{"compound": "CeGa2Al2", "space_group": "I4/mmm", "method": "DFT-PBEsol", "remark": "doubtful", "density of states within about 0.2 eV of the Fermi level [states/eV per atom]": 1.406, "spin polarisation near the Fermi level [%]": 59.01}
{"compound": "monoclinic InAlHgSe₄", "space_group": "C2, monoclinic", "method": "DFT-PBEsol", "volume [Å³ per atom]": 27.1}
{"compound": "hexagonal tin carbide", "space_group": "P6₃mc, hexagonal", "system": "In_Sn defect (site 2 of 2), site fraction 1/16", "method": "PBE+D3(BJ)", "remark": "doubtful: it includes the strain energy of another functional's geometry", "substitution energy [eV]": 1.18}
{"compound": "rock-salt HfC", "space_group": "Fm-3m", "system": "(001) surface, 4.6 Å film", "method": "DFT-PBEsol", "work function [eV]": 3.09, "measured": "HfC (Fm-3m): work function 3.4 eV"}
{"compound": "cubic BiNa₃Se₄", "space_group": "I4̄3m, cubic", "method": "DFT (r2SCAN)", "lattice constant a [Å]": 7.528}
{"compound": "(110)-oriented cubic indium phosphide surface", "space_group": "F4̄3m, cubic", "system": "film thickness 12.6 Å", "method": "DFT-PBE", "electron affinity [eV]": 4.19, "measured": "electron affinity 4.4 eV ((110) face, derived from the photoelectric threshold)"}
{"compound": "monoclinic Pt₈Ge₃Si₅", "space_group": "Cm, monoclinic", "system": "Pt_Ge⁰ defect (site 2 of 3), 32 atoms/cell", "method": "DFT (r2SCAN)", "mean outward shift of the defect site's first shell of neighbours [Å]": 0.033, "largest shift of a host atom [Å]": 0.298}
{"compound": "(100)-oriented CaC2-type lutetium dicarbide surface", "system": "film thickness 3.5 Å", "method": "DFT (r2SCAN)", "density of states within about 0.2 eV of the Fermi level [states/eV per atom]": 0.252}
{"compound": "Mg2ZnIn", "space_group": "Imm2", "method": "DFT-PBE", "density of states within about 0.4 eV of the Fermi level [states/eV per atom]": 0.367, "energy of mixing from MgIn and MgZn in the P-6m2 structure [meV/atom]": 8.567}
{"compound": "tetragonal Al₂CuNi", "space_group": "P4/mmm, tetragonal", "method": "DFT-PBE", "density of states within about 0.2 eV of the Fermi level [states/eV per atom]": 0.235, "shear modulus (Hill average) [GPa]": 62.41, "Young's modulus (Hill average) [GPa]": 162.8, "elastic constant C11 [GPa]": 178.6, "elastic constant C12 [GPa]": 120.2, "elastic constant C13 [GPa]": 119.9}
{"compound": "sphalerite-type cadmium selenide", "system": "In_Cd defect, site fraction 1/16", "method": "DFT-PBEsol", "remark": "doubtful", "net spin moment of the cell [μB]": 0.500, "largest spin moment on one atom [μB]": 0.063}
{"compound": "tetragonal MgKAs", "space_group": "P4/nmm, tetragonal", "method": "HSE06@PBE", "theoretical smallest direct gap [eV]": 1.809}
{"compound": "trigonal Ga₂TeSe", "space_group": "P3̄m1, trigonal", "system": "2D form, 4L", "method": "HSE06@PBE", "theoretical smallest direct gap [eV]": 1.335, "measured": "GaTe0.5Se0.5 (alloy, monoclinic, C2/m): band gap 1.8 eV (nanostructure, photoluminescence)"}
{"compound": "hexagonal Co₃Fe", "space_group": "P6̄m2, hexagonal", "method": "DFT-PBEsol", "density of states within about 0.4 eV of the Fermi level [states/eV per atom]": 1.232, "spin polarisation near the Fermi level [%]": -23.87, "largest spin moment on one atom [μB]": 2.086}
{"compound": "(100)-oriented tetragonal Hf₄N₃ surface", "space_group": "I4/mmm, tetragonal", "system": "film thickness 11.2 Å", "method": "DFT (r2SCAN)", "mean distance to the nearest neighbour [Å]": 2.211, "distance between the film's outermost nuclei [Å]": 9.289, "shortest distance between two atoms [Å]": 2.165}
{"compound": "hexagonal iron germanide", "space_group": "P6/mmm, hexagonal", "method": "DFT (LDA)", "net moment [μB per atom]": 0.63, "measured": "FeGe (cubic B20, P213): saturation moment per atom 0.5 μB"}